When the As_P defect in Zn2PBr (No. 156) (1 in 9) is calculated with r2SCAN0, the theoretical widest gap near the Fermi level is 1.755 eV and the theoretical gap between filled and empty levels is 1.755 eV.

We ran BLYP on FePb2TaO6 (No. 225) and found that its theoretical band gap is 0.41 eV.

We ran DFT-PBEsol on LaZnSbO (No. 129) and found that its volume is 20.6 Å³/atom.

We ran r2SCAN+rVV10 on a Ga2AlN3(11-20) slab (No. 156) (4.8 Å film) and found that its theoretical band gap is 1.57 eV. In experiments on Ga2AlN3 (alloy, P63mc), the band gap is 4.09 eV (film, photoluminescence peak).